First-principles data

We ran LDA on the monoclinic Ag$_{3}$SnP$_{7}$(010) surface [P2$_{1}$/m, monoclinic] (11.0 Å slab) and found that its conduction band minimum below the vacuum level is 5.15 eV.

When zinc-blende Si$_{0.5}$Ge$_{0.5}$ [F$\bar{4}$3m, cubic] is calculated with PET-OMAD-S (machine-learned potential), the bulk modulus B$_{0}$ is 77 GPa.

We ran PBEsol on orthorhombic ZrO$_{2}$ (zirconium oxide) [Pca2$_{1}$, orthorhombic] and found that its a is 5.258 angstrom, its cell parameter along the b axis is 5.054 angstrom and its unit-cell edge length c is 5.074 angstrom. In experiments on it, a = 5.26, b = 5.068, c = 5.077 Å (diffraction, on the paper's own axes).

We ran PBE on the orthorhombic ScVAl$_{2}$(110) surface [Pmmm, orthorhombic] (6.9 Å slab) and found that its D(E) averaged from about 0.2 eV below to about 0.2 eV above E$_{F}$ is 1.264 states/eV per atom.

When a (10$\bar{1}$0)-oriented film of NbN (niobium(III) nitride) (~8 Å thick) is calculated with PBE, the a is 2.983 angstrom, the cell parameter along the b axis is 5.570 angstrom, the mean nearest-neighbour (NN) spacing is 2.157 angstrom and the separation of the outermost nuclei along the surface normal is 6.457 angstrom.

We ran optB88-vdW on the (100) surface of TaMo [Cmmm] (11.2 Å film) and found that its D(E) averaged from about 0.2 eV below to about 0.2 eV above E$_{F}$ is 1.173 states/eV per atom.

When C substituting for N in Ga4PN3 [P-43m] (1 in 12) is calculated with LDA, the substitutional energy is 3.09 eV.

When tetragonal ordered Zn$_{0.5}$Cd$_{0.5}$O [P4/mmm, tetragonal] is calculated with SevenNet-l3i5 (machine-learned potential), the cell volume per atom is 12.2 Å³/atom.

When trigonal B$_{6}$N$_{3}$As$_{2}$P [P31m, trigonal] is calculated with PBE, the ρ$_{calc}$ is 4.178 g/cc, the mean nearest-neighbour (NN) spacing is 1.722 angstrom, the a is 5.149 angstrom, the unit-cell edge length c is 4.981 angstrom, the average distance d$_{avg}$ from P to the 4 nearest atoms is 1.891 angstrom and the average distance d$_{avg}$ from As to the 4 nearest atoms is 1.977 angstrom.

When a neutral vacancy on the N sublattice (V$_\text{N}$) (next to 4 Hf, 1 Nb and 1 Ti) in tetragonal HfTiNbN$_{3}$ [I4mm, tetragonal] (30-atom simulation cell) is calculated with PBEsol, the D(E) averaged from about 0.4 eV below to about 0.4 eV above E$_{F}$ is 0.383 states/eV per atom.

When a neutral vacancy on the Mg sublattice (V$_\text{Mg}$) (site 2 of 2) in rhombohedral ordered Mg$_{0.75}$Zn$_{0.25}$O [R$\bar{3}$m, rhombohedral] (32-atom simulation cell) is calculated with WC (remark: doubtful), the total spin moment m$_{s}$ of the cell is 1.925 μB.

We ran optB88-vdW on a (001) film of KI (about 11 Å thick, with Rb for the outermost K) and found that its conduction band minimum below the vacuum level is 1.16 eV.

We ran r2SCAN+D3(BJ) on a 2D sheet of black arsenic (3L) and found that its ionization potential is 4.53 eV.

We ran rev-vdW-DF2 on a Cl-for-O substitution (Cl$_\text{O}$) (site 2 of 5) in trigonal ZnPb$_{2}$SnO$_{5}$ [P3m1, trigonal] (1/20 substitution) (remark: doubtful) and found that its total spin moment m$_{s}$ of the cell is 0.424 μB and its largest on-site spin moment is 0.047 μB.

We ran MACE-MPA-0 (machine-learned potential) on Ca4SnPbO8 [P2/m] and found that its bulk modulus B$_{0}$ is 112 GPa.

When the hexagonal dipalladium silicide(10$\bar{1}$0) surface (22.2 Å slab) is calculated with PBEsol (remark: doubtful: it includes the strain energy of another functional's geometry), the E$_{surf}$ is 1.82 J/m2.

When the orthorhombic ordered Mg$_{0.8}$Zn$_{0.2}$O(010) surface [Immm, orthorhombic] (8.4 Å slab) is calculated with SevenNet-0 (machine-learned potential), the E$_{surf}$ is 0.81 J/m2.

When a neutral vacancy on the Te sublattice (V$_\text{Te}$) (site 2 of 3) in monoclinic ordered In$_{2}$Te$_{2.5}$S$_{0.5}$ [Cm, monoclinic] (30-atom simulation cell, with respect to the elemental phases) is calculated with PET-OMat-S (machine-learned potential), the defect formation enthalpy ΔH$_{f}$ is 1.49 eV.

We ran PBE+D3 on the (10-10) surface of 4H-SiC [P63mc] (5.3 Å film, hydrogen-capped) and found that its calculated bandgap energy is 3.21 eV. Experimentally, bulk SiC (4H, P63mc) has a band gap of 3.2 eV (300 K).

We ran MACE-MPA-0 (machine-learned potential) on a neutral Ga-on-As antisite (Ga$_\text{As}$) in rhombohedral InGaNAs [R3m, rhombohedral] (28-atom simulation cell, with respect to the elemental phases) and found that its defect formation enthalpy ΔH$_{f}$ is 1.31 eV.

When the monoclinic ordered Ga$_{1.5}$Al$_{0.5}$S$_{3}$(010) surface [Cm, monoclinic] (3.7 Å slab) is calculated with PBE, the E$_{surf}$ is 0.26 J/m2.

We ran PBE on the A-type lutetium(III) oxide(0001) surface (17.2 Å slab) (remark: doubtful: it includes the strain energy of another functional's geometry) and found that its E$_{surf}$ is 0.61 J/m2.

When the (0001) surface of SiSn [P-6m2] (21.1 Å film, hydrogen-capped) is calculated with PBEsol, the ionization potential is 4.34 eV.

We ran PBEsol on Co2NiSi6 [I4/mmm] and found that its cell volume per atom is 12.6 Å³/atom.